DFT-r2SCAN gives tetragonal CuCeOS (space group P4/nmm) a volume per atom of 16.3 Å³ per atom. Experiment gives CuCeOS (P4/nmm) a volume of 16.06 Å³/atom (diffraction).
WC gives orthorhombic ordered PbSe0.5Te0.5 (space group Pmm2) a volume per atom of 31.4 Å³ per atom.
non-SCC DFTB (tight binding) predicts that hexagonal SiO2 (silicon(IV) oxide) (space group P6_322) has a volume per atom of 14.7 Å³ per atom. In experiments on SiO2 (P3121), the volume is 12.56 Å³/atom (diffraction).
MACE-MPA-0 (machine-learned potential) gives Sc2TiO5 (space group Cmc21) a volume per atom of 12.9 Å³ per atom.
DFT-PBEsol gives orthorhombic ordered Cs0.75Rb0.25I (space group Cmmm) a volume per atom of 53.9 Å³ per atom.
MACE-MPA-0+D3(BJ) (machine-learned potential) gives BSb (space group P42/mnm) a volume per atom of 19.1 Å³ per atom.
DFT-r2SCAN predicts that tetragonal lead(II) titanate (space group P4mm) has a volume per atom of 13.0 Å³ per atom. Experimentally, it has a volume of 12.62 Å³/atom (298 K, diffraction).
DFT-PBEsol predicts that rhombohedral Al5In2As4Sb3 (space group R3m) has a volume per atom of 26.9 Å³ per atom.
DFT-r2SCAN gives monoclinic In3AlP2Sb2 (space group Cm) a volume per atom of 28.5 Å³ per atom.
DFT-r2SCAN gives RuPt (space group P4/mmm) a volume per atom of 14.3 Å³ per atom.
DFT-HSE06 predicts that monoclinic Sn2CdZnP2As2 (space group C2) (uniaxial [001] strain of +1%) has a volume per atom of 25.6 Å³ per atom.
SevenNet-l3i5 (machine-learned potential) gives tetragonal Ba2SiO4 (dibarium silicate) (space group I4/mmm) a volume per atom of 14.5 Å³ per atom. In experiments on Ba2SiO4 (Pnma), the volume is 15.84 Å³/atom (diffraction).
DFT-HSE06 gives hexagonal AlPdTi (space group P6_3/mmc) a volume per atom of 15.1 Å³ per atom.
DFT-r2SCAN gives greenockite (cadmium monosulfide) (uniaxial [11-20] strain of -2%) a volume per atom of 25.3 Å³ per atom. Experimentally, unstrained CdS (P63mc) has a volume of 25.12 Å³/atom (diffraction).
r²SCAN+SOC predicts that monoclinic BeSiBiSb (space group Cc) has a volume per atom of 25.9 Å³ per atom.
r²SCAN-L predicts that tetragonal Al2GaZr (space group I4/mmm) has a volume per atom of 17.4 Å³ per atom.